First-principles data

| crystal | symmetry | case | observed | method | result |
|---|---|---|---|---|---|
| ReNCl2F3 | P-1, #2 | - | - | DFT (r2SCAN) | average volume per atom 21.0 Å3/atom |
| K2MgH4 | I4/mmm, #139 | - | - | DFT (PBE) | magnetic moment 0.00 μB per atom |
| CsHg4Cl5 | C2/m, #12 | - | - | hybrid DFT (HSE06) | calculated bandgap 3.47 eV |
| RbKAu2Te2 | Amm2, #38 | - | - | r2SCAN+rVV10 | calculated density 6.03 g/cm^3; energy relative to the most stable decomposition products 39 meV atom⁻¹; crystal binding energy relative to isolated atoms 3.07 eV per atom |
| ScMnGa | P4122 | - | - | DFT (r2SCAN) | magnetic moment 0.00 μB per atom |
| MgAl2SiP4 | Cmc21, #36 | - | - | DFT (r2SCAN) | calculated density 2.30 g/cm^3; energy relative to the most stable decomposition products 40 meV atom⁻¹; crystal binding energy relative to isolated atoms 3.98 eV per atom |
| Na2BiSbSe4 | P2/m, #10 | - | - | r2SCAN+rVV10 | calculated density 5.56 g/cm^3; energy relative to the most stable decomposition products 13 meV atom⁻¹; crystal binding energy relative to isolated atoms 3.09 eV per atom |
| MnZn2As2 | Pmmn | pair: Mn Zn | - | a learned potential | energy cost of the most favorable two-atom site exchange (ML potential) -0.14 eV; ML-potential energy of the most stable other small-cell ordering relative to this one -12 meV atom⁻¹ |
| Ca3AsN | Pnma, #62 | - | - | DFT (PBE) | calculated density 3.21 g/cm^3; energy relative to the most stable decomposition products -133 meV atom⁻¹; crystal binding energy relative to isolated atoms 3.89 eV per atom |
| LiYAsH | P-6m2, #187 | - | - | DFT (PBE) | magnetic moment 0.00 μB per atom |
| VRe2 | I4/mmm, #139 | - | - | DFT (r2SCAN) | magnetic moment 0.00 μB per atom |
| Sr3N2 | Immm | - | Sr3N2 (phase not stated): formation enthalpy -93.4 kcal/mol (298 K) | a learned potential, on a structure that the potential relaxed and DFT didn't | equilibrium volume V_0 from ML force field relaxation only (no DFT relaxation) 24.22 Å3/atom; formation energy from a machine-learning potential on its own relaxed structure without DFT relaxation -0.523 eV per atom; ML-potential decomposition energy (negative if stable, structure relaxed by the potential and not by DFT) 78 meV atom⁻¹ |
| PbICl | Amm2 | - | - | r2SCAN+rVV10 | calculated density 6.89 g/cm^3; energy relative to the most stable decomposition products 28 meV atom⁻¹; crystal binding energy relative to isolated atoms 3.03 eV per atom |
| Ir2BeAl | P4/mmm, #123 | - | - | DFT (r2SCAN) | ΔH_f -0.85 eV per atom |
| RbKLi2O2 | P4/nmm, #129 | - | - | DFT (r2SCAN) | magnetic moment 0.00 μB per atom |
| manganese antimonate (MnSb2O6) | P-31m, #162 | - | volume 12.16 Å³/atom (298 K, diffraction) | r2SCAN+rVV10 | average volume per atom 12.0 Å3/atom |
| tetragonal lanthanum oxyfluoride | P4/nmm, #129 | - | LaOF (CaF2 type, Fm-3m): density 6 g/cm³ (X-ray density from lattice constants, X-ray diffraction) | DFT (PBE) | calculated density 5.88 g/cm^3; energy relative to the most stable decomposition products 85 meV atom⁻¹; crystal binding energy relative to isolated atoms 6.60 eV per atom |
| Ti2RhIr | I4/mmm, #139 | - | - | DFT (PBE) | magnetic moment 0.00 μB per atom |
| Li2MnCrO4 | C2/c | - | - | DFT (r2SCAN) | maximum altermagnetic spin splitting 0.32 eV; average altermagnetic spin splitting 0.063 eV; energy gain of the most stable altermagnetic configuration over the lowest non-altermagnetic one 9.5 meV per magnetic atom |
| LaAcAl2O6 | I4/mmm, #139 | - | - | DFT (r2SCAN) | calculated density 7.65 g/cm^3; energy relative to the most stable decomposition products 5 meV atom⁻¹; crystal binding energy relative to isolated atoms 6.77 eV per atom |
| Sc2OsIr | P4/mmm, #123 | - | - | DFT (r2SCAN) | ΔH_f -0.77 eV per atom |
| bismuth bromide (BiBr3) | P63/mmc, #194 | - | - | hybrid DFT (HSE06) | calculated E_g (direct) 3.79 eV |
| CaCu3Pt4O12 | Im-3 | - | - | DFT (PBE) | ΔH_f -0.73 eV per atom |
| Hf2Ge | I4/mcm, #140 | - | - | DFT (r2SCAN) | calculated density 12.39 g/cm^3; energy relative to the most stable decomposition products -56 meV atom⁻¹; crystal binding energy relative to isolated atoms 6.25 eV per atom; total density of states (TDOS) at E_F 0.37 per eV per atom |